Simulation summary

At the r2SCAN+rVV10 level, cubic Sr<sub>4</sub>GeP<sub>4</sub> (space group P-43n) shows a maximum Brillouin figure of merit n⁷p²/(ρv) of 202 10⁻⁹ m² s/kg, an orientation-averaged dn/dp of 8.25 10⁻³ per GPa, a max. stress optical coefficient (SOC) of 5 per TPa and a max. AOFM for longitudinal acoustic waves of 2.88 10⁻¹⁵ s³/kg. At the HSE06 level, KCd3Cl7·4H2O (space group P21/m) shows a calculated minimum direct energy gap of 5.04 eV. According to r2SCAN, tetragonal SnCs<sub>2</sub>Te<sub>5</sub> (space group I4/mcm) has a net spin moment of 0.0 μB per atom. According to DD-RSH-CAM with spin-orbit coupling, rhombohedral TiNa<sub>3</sub>RbS<sub>4</sub> (space group R3m) has a calculated bandgap energy of 5.8 eV. According to Boltzmann equation in PET-MAD, on a structure that the potential relaxed and DFT didn't, tetragonal RbPN<sub>2</sub> (space group I-42d) (temperature: 300) has a fractional contribution of the wave-like channel to κ<sub>ph</sub> at T = 300 K from the BTE using a machine-learning potential (MLP) of 12 %, a four-phonon scattering fraction for heat-carrying phonons at 300 K (BTE, MLIP) of 25 % and a phonon mean free path at which the normalized cumulative κ<sub>L</sub> reaches 0.5 (BTE with an MLFF, T = 300 K) of 3.9 nm. Experiment gives NdS (Fm-3m) a volume of 23.33 Å³/atom (diffraction). According to PBEsol, at 300 K with vibrations, cubic NdS (space group Fm-3m) has a vibrationally corrected PBEsol equilibrium volume at 300 K of 23.17 Å³ per atom. According to PBE, ZrNiGeSi2 (space group Cmmm) has a current spin polarization P (majority minus minority) of 0.0 %. According to r2SCAN, rhombohedral LuCa<sub>2</sub>AsO<sub>6</sub> (space group R-3) has a cell volume per atom of 12 Å³ per atom. At the Boltzmann equation in PET-MAD, on a structure that the potential relaxed and DFT didn't, with Pb's mass set to 40 level, orthorhombic BePbGeO<sub>4</sub> (space group Pnma) (temperature: 300, mass of: Pb, mass: 40.0) shows a direction-averaged lattice thermal conductivity κ<sub>lat</sub> at 300 K from the phonon BTE with a machine learning potential and one element's atomic mass altered of 5.49 W/m·K, a lattice thermal conductivity along the most conductive direction at 300 K from the Boltzmann transport equation (machine-learned potential, atomic mass of one element changed) of 6.55 W/m·K, a lowest directional κ<sub>L</sub> at 300 K from the phonon Boltzmann transport equation using a machine-learning interatomic potential, with one element's mass modified of 4.02 W/m·K, a ratio of maximum to minimum directional lattice thermal conductivity at 300 K from the Boltzmann transport equation with a machine learning potential and a modified atomic mass for one element of 1.63, a mean lattice thermal conductivity κ<sub>l</sub> at 300 K from Boltzmann transport using an ML potential, with all elements monoisotopic and one assigned a different mass of 5.52 W/m·K and a mean frequency-normalised phonon broadening at 300 K from Boltzmann transport using an ML force field with one element's atomic mass artificially changed of 1.8 %. According to r2SCAN, tetragonal Al<sub>2</sub>HfMg (space group P4/mmm) has a mass density of 5.95 g/cm³, a cohesive energy E<sub>c</sub> of 4.11 eV/atom and an electronic DOS g(E<sub>F</sub>) of 0.274 per eV per atom. According to r2SCAN, rhombohedral Pd<sub>3</sub>Se<sub>8</sub> (space group R-3) has a mass density of 6.67 g/cm³, a formation energy with respect to competing phases of 33 meV atom⁻¹, a cohesive energy E<sub>c</sub> of 3.19 eV/atom and an electronic DOS g(E<sub>F</sub>) of 0.58 per eV per atom. According to PBEsol, Ba3Ga3Si2AsO14 (space group P321) has a piezoelectric coefficient e<sub>33</sub> along the direction of its maximum of 0.49 C m⁻², a maximum longitudinal piezoelectric coefficient d<sub>33</sub> of 6.1 pC/N, a maximum longitudinal piezoelectric voltage coefficient of 59.6 mV m/N, a maximum shear-mode piezoelectric charge coefficient of 12.5 pC/N, a piezoelectric d coefficient for hydrostatic loading of 0.0 pC/N and a largest squared coupling factor of the longitudinal thickness mode of 1.5 %. At the r2SCAN+rVV10 level, TlCrSe2 (space group P-3m1) (remark: the magnetic order is undecided) shows a net spin moment of 0.0 μB per atom. At the r2SCAN level, Ca2NiCd (space group Cmcm) shows a bandwidth of hyperbolic dispersion of 0.00 eV, a metric chroma (C*) of 2, a L* of 79, an a* (CIE 1976 L*a*b*) of 2, a b* of -1 and a lowest plasma energy ħω_p over all polarisations of 3.31 eV. According to r2SCAN, orthorhombic Li<sub>2</sub>CsCl<sub>3</sub> (space group Imm2) has a calculated bandgap energy of 6.2 eV. According to PBEsol, orthorhombic Mg<sub>5</sub>Na<sub>4</sub>Se<sub>5</sub>Cl<sub>4</sub> (space group Pmn2<sub>1</sub>) has a calculated minimum direct energy gap of 2.27 eV. According to r2SCAN, orthorhombic ReUB<sub>4</sub> (space group Cmmm) has a formation energy of -0.6 eV/atom. At the r2SCAN level, trigonal Pb<sub>3</sub>Te<sub>2</sub>Se (space group P-3m1) shows a high-frequency relative permittivity of 21.54. According to r2SCAN+rVV10, NiAs-type TiS has a current spin polarization P (majority minus minority) of 0.0 %. According to r2SCAN, hexagonal NaC<sub>4</sub>N<sub>3</sub> (space group P6<sub>3</sub>22) has a calculated minimum direct energy gap of 3.73 eV. At the r2SCAN level, trigonal PtK<sub>3</sub>C<sub>2</sub> (space group P-31m) shows a cell volume per atom of 30 Å³ per atom. According to r2SCAN+D4, orthorhombic LuSeF (space group Cmcm) has a mass density of 7.43 g/cm³. According to isotropic Eliashberg theory in r2SCAN, L10 ZnPt has a superconducting critical temperature T<sub>c</sub> from the isotropic Eliashberg equations of 0.0 K. At the r2SCAN+rVV10 level, ScZrPCl2 (space group P3m1) shows a net spin moment of 0.0 μB per atom.